La2Y2Lu2O9 [#156], uniaxially strained by -2.4% along [0001]
functional: PBE
remark: doubtful
orientationally averaged effective hole mass (harmonic average): 4.239 m_0

AuIn2Sn2Sb [#160]
functional: PET-MAD-S 1.6 (machine-learned potential)
lowest zone-centre optic mode frequency (negative when imaginary): 32.13 cm-1

hexagonal WSi2, under biaxial strain of +0.8% in the (0001) plane
functional: PW91
volume per atom: 13.8 Å³ per atom
measured: unstrained WSi2 (I4/mmm): volume 13.48 Å³/atom (diffraction)

Li3Ga [Fm-3m], on the lattice of Li3Ag
functional: PBE+D3
DOS near E_F (about ±0.2 eV): 0.381 states/eV per atom
⟨v_F⟩: 8.377 10⁵ m/s

Zn10SSe8Te [Cm]
functional: PBE+D3(BJ)
volume per atom: 22.8 Å³ per atom

RuCoNi2Si8 [#160]
functional: PBEsol
calculated electronic band gap: 0.00 eV

In2GaAs3 [#119], under biaxial strain of +1.5% in the (001) plane
functional: PET-OMAD-S (machine-learned potential)
volume per atom: 26.7 Å³ per atom

TiSeTe, 2D form, using the HfSeTe cell parameters
functional: PBE
remark: doubtful
DOS near E_F (about ±0.2 eV): 0.252 states/eV per atom

CrI3, 2D form
functional: LDA
ionization potential: 5.93 eV

ZnGaAlSe4 [#82], P = 0.5 GPa
functional: PBEsol
remark: without LO-TO splitting
ω_max(Γ): 369 cm-1

Ba3Ti2SnO9 [#65]
functional: SevenNet-0 (machine-learned potential)
volume per atom: 13.6 Å³ per atom

YPd3Ge [#99], under biaxial strain of +2% in the (001) plane
functional: PBE
DOS near E_F (about ±0.2 eV): 0.574 states/eV per atom
total energy per atom referenced to zero strain: 4.721 meV per atom
mean in-plane stress σ_∥ (positive = tensile): 1.964 GPa

Cu6TaVSe8 [#115], under biaxial strain of +1% in the (001) plane
functional: PBEsol
orientationally averaged effective hole mass (harmonic average): 0.585 m_0
total energy per atom referenced to zero strain: 1.053 meV per atom
mean in-plane stress σ_∥ (positive = tensile): 0.900 GPa

Ru3Co6Cu5 [#156]
functional: SevenNet-0 (machine-learned potential)
volume per atom: 12.0 Å³ per atom

In2YAlN4 [#156], under biaxial strain of +2.25% in the (0001) plane
functional: mBJ
calculated E_g (direct): 1.671 eV

zinc-blende CdS [F-43m]
functional: revPBE+D3(BJ)
calculated E_g (direct): 1.190 eV
measured: band gap 2.41 eV (cubic)

SrPbTiSnO6 [#25], +3% equibiaxial strain in (001), other strain components zero
functional: LDA
orientationally averaged effective hole mass (harmonic average): 0.757 m_0
mean in-plane stress σ_∥ (positive = tensile): 10.16 GPa

Sc2BiRuO6 [R3]
functional: PBE
net spin moment: 0.10 μB/atom

ScCu2GaO4 [#12]
functional: MACE-MPA-0 (machine-learned potential)
remark: without LO-TO splitting
ω_max(Γ): 647 cm-1

Mo2AlB2 [#65], using the Mn2AlB2 cell parameters
functional: PBEsol
mean NN distance: 2.000 Å
mean Mo-site bond distance (CN = 6): 2.161 Å

CsTiSSe [#25]
functional: PBEsol
remark: doubtful: it includes the strain energy of another functional's geometry
formation energy: -1.01 eV/atom

In2Ga3P5 [#119]
functional: PBE
cell parameter a: 4.010 Å
unit-cell parameter c: 28.59 Å
mass density: 4.288 g/cm^3
mean NN distance: 2.448 Å

AlPb2VO6 [Amm2]
functional: LDA
orientationally averaged effective hole mass (harmonic average): 0.408 m_0

SrCaVO4 [#107], [001] axis strained by -2.4%, remaining dimensions unchanged
functional: PBEsol
net spin moment: 0.10 μB/atom